DFT results

formula; symmetry; case; method; remark; result; measured
La3FeC3; Cmcm; (001) slab, t_film = 8.2 Å; DFT-PBEsol; -; calculated electronic band gap 0.0 eV; -
NiAs-type aluminium arsenide; -; Ni atom occupying an Al lattice site (Ni_Al), substituted fraction x = 1/18; DFT (LDA); doubtful: it includes the strain energy of another functional's geometry; substitution energy E_sub 0.9 eV; -
LaRhSn; P-62m; (10-10) slab, t_film = 6.4 Å; DFT-HSE06; -; calculated electronic band gap 0.0 eV; bulk LaRhSn (P-62m): band gap = 0 eV (a metal, no gap)
Ba2CaIn2Sb4; C2/m; (010) slab, t_film = 5.1 Å; DFT-r2SCAN; -; ionisation energy 3.5 eV; -
Co8Cu; I4/mmm; (001) slab, t_film = 5.2 Å; DFT-HSE06; doubtful: the k-mesh, or the interpolation on it, may be too coarse; vacuum work function 4.2 eV; -
K2NaMnCl6; I4/m; neutral Cl interstitial (Cl_i), calculated in a cell of 30 atoms; DFT-HSE06; doubtful: the run may have ended in a false, metastable or unconverged electronic or spin state; "calculated largest energy gap near the Fermi level 1.829 eV; calculated highest occupied to lowest unoccupied eigenvalue gap 1.587 eV; total spin moment per cell 13 μB"; -
Y2Ag2Sn; P4/mbm; (100) slab, t_film = 15.2 Å; DFT-r2SCAN; -; specific surface energy 1.1 J m⁻²; -
SrYO; P-1; -; MS1; -; density of states N(E) averaged over approximately EF ± 0.4 eV 0.634 states/eV per atom; -